SnCaN2 in #166 by HSE06 → calculated direct gap E_g^dir 2.90 eV; vs experimental value: band gap 2.3 eV (UV-vis diffuse reflectance)
barytocalcite barium calcium carbonate by HSE06 → calculated direct gap E_g^dir 6.76 eV
Sr2OTe in #129 by HSE06 → calculated direct gap E_g^dir 2.84 eV, density 4.87 g/cc, E_hull (compound itself excluded from the hull) 0 meV/atom
GaAgSiTe4 in #82 by HSE06 → calculated direct gap E_g^dir 0.93 eV